{"compound": "EuZn2Ge2", "space_group": "P4/nmm", "method": "GGA-PBEsol", "net magnetization [μ_B/atom]": 1.4, "expt.": "EuZn2Ge2 (I4/mmm): saturation moment per atom 1.32 μB (powder, in a saturating field, 2 K, magnetization at 5.5 T)"}
{"compound": "Co6Cu", "space_group": "No. 166", "system": "+2% biaxial strain in the (0001) plane", "method": "r²SCAN+rVV10", "net magnetization [μ_B/atom]": 1.5}